First-principles data

Calculations on Sc4AsS4 [I4/m] with WC yield a density of states within about 0.2 eV of the Fermi level of 0.291 states/eV per atom.
With MACE-MPA-0 (machine-learned potential), we obtain for LiB [P63/mmc] a volume of 10.8 Å³ per atom.
With TASK, we obtain for Pb2LiCuS2F2 [P-4m2] a theoretical smallest direct gap of 2.098 eV.
With PBEsol, we obtain for Mo3Au5 [Pmm2] (on the lattice of Mo3Pd5) a density of states within about 0.2 eV of the Fermi level of 0.612 states/eV per atom.
Calculations on SrPbHgO2Cl2 [Cm] (on the lattice of BaPbHgO2Cl2) with r2SCAN yield an elastic Debye temperature of 152.7 K.
Calculations on Cs2MoI3Br3 [P-3m1] (-2% biaxial strain in the (0001) plane) with LDA+SOC yield a magnetic moment of 0.22 μB per atom.
With PET-OMAD-S (machine-learned potential), we obtain for WGe4C5 [R3m] a volume of 12.1 Å³ per atom.
Calculations on rock-salt LaP [Fm-3m] with HSE06 (remark: without LO-TO splitting) yield a highest zone-center phonon of 158 cm⁻¹.
Calculations on NaCaTlSn [F-43m] with r2SCAN (remark: doubtful: the gap is so narrow that the bands may be inverted) yield a hole mass (harmonic mean over directions) of 0.099 m_e.
With r2SCAN, we obtain for NdSb2O4Cl [P4/mmm] a volume of 16.2 Å³ per atom.
With MACE-MPA-0+D3(BJ) (machine-learned potential), we obtain for CuAgSc2S3Te [Cm] a lowest optical phonon at the zone centre (negative if imaginary) of 28.27 cm⁻¹.
Calculations on CsKTeSe [P3m1] with rSCAN yield an electron effective mass of 0.36 electron masses.
Calculations on Cu3GeO4 [I-42m] with r2SCAN+rVV10 yield a magnetic moment of 0.13 μB per atom.
With HSE06, we obtain for K2CuC2O6 [Fdd2] (at 3 GPa) a volume of 13.3 Å³ per atom. When K2CuC2O6 (Fdd2) at ambient pressure is measured, the volume is 14.11 Å³/atom (diffraction).
Calculations on barium hexafluorostannate (BaSnF6) [Fm-3m] (+1.6% biaxial strain in the (111) plane, other dimensions held) with HSE06 yield a mean distance to the nearest neighbour of 2.063 Å, a shortest distance from Sn to its first shell of neighbours of 1.983 Å and a longest distance from Sn to its first shell of neighbours of 1.983 Å.
Calculations on CsMnFeO6 [P-31m] with r2SCAN (remark: not the ground state) yield a formation energy of -1.33 eV per atom.
Calculations on Hf3Zr3RuSb2 [P-62m] with PET-MAD-S 1.6 (machine-learned potential) (remark: without LO-TO splitting) yield a highest zone-center phonon of 189 cm⁻¹.
Calculations on Na2Ta2Se3S [P3m1] (+1% biaxial strain in the (0001) plane) with PBEsol yield a volume of 19.5 Å³ per atom.
With PBEsol, we obtain for Sr3Ga3Ge2TaO14 [P321] (+2% biaxial strain in the (0001) plane) a volume of 13.8 Å³ per atom.
With HSE06, we obtain for Hg2Sn2SeTe3 [C2/m] a theoretical band gap of 0.00 eV.
With r2SCAN, we obtain for TiC [P63/mmc] (at 6 GPa) a density of states within about 0.2 eV of the Fermi level of 0.234 states/eV per atom and a mean Fermi velocity of 4.477 10⁵ m/s.
With HSE06, we obtain for EuHg [Pm-3m] (started as CsCl type) a magnetic moment of 3.59 μB per atom.
Calculations on In4GaAs4Sb [R3m] with PET-OMAD-S (machine-learned potential) yield a volume of 28.3 Å³ per atom.
With GFN1-xTB (tight binding), we obtain for W4S6TeSe [P1] (remark: doubtful: it relaxed to a cell whose proportions differ from the given one's by over 8%) a volume of 17.5 Å³ per atom.
With PET-OMat-S (machine-learned potential), we obtain for MgAu2Ga [P63/mmc] (+1% biaxial strain in the (11-20) plane) an energy relative to the unstrained cell of 1.495 meV/atom and a mean in-plane stress, positive in tension of 1.250 GPa.
With r2SCAN, we obtain for ZrMn6GaSi5 [P-6m2] a density of states within about 0.4 eV of the Fermi level of 0.439 states/eV per atom, a spin polarisation near the Fermi level of -2.65 %, a shear modulus (Hill average) of 121.0 GPa, a Young's modulus (Hill average) of 292.5 GPa, an elastic constant C11 of 331.8 GPa and an elastic constant C12 of 92.44 GPa.
With PET-OMat-S (machine-learned potential), we obtain for W4NiGaS8 [F-43m] a volume of 17.5 Å³ per atom.
Calculations on CdLa5S8 [I-4] with PBEsol yield a formation energy of -2.00 eV per atom.
With GW (G0W0 from r2SCAN), we obtain for SeO2 [P42/mbc] (-3.6% uniaxial strain along [100], other dimensions held) a theoretical smallest direct gap of 5.483 eV and a median energy of the optical transitions of 8.924 eV.
With PBEsol+D3(BJ), we obtain for PbCa2NP [P4/mmm] a volume of 20.4 Å³ per atom.
With r2SCAN, we obtain for Cu2ZnTiTe4 [Aem2] a density of 5.648 g/cm³, a mean distance to the nearest neighbour of 2.573 Å, a lattice constant a of 8.520 Å, a lattice constant b of 8.500 Å, a lattice constant c of 12.19 Å and a mean distance from the Ti site to its 4 nearest neighbours of 2.659 Å.
Calculations on Kr [Fm-3m] (at 1.5 GPa) with r2SCAN+D3(BJ) yield an electron effective mass of 0.41 electron masses. Experimentally, Kr (solid, Fm-3m) at ambient pressure has an electron mass of 0.5 m_e (from Wannier series of methyl iodide impurity, impurity absorption spectra).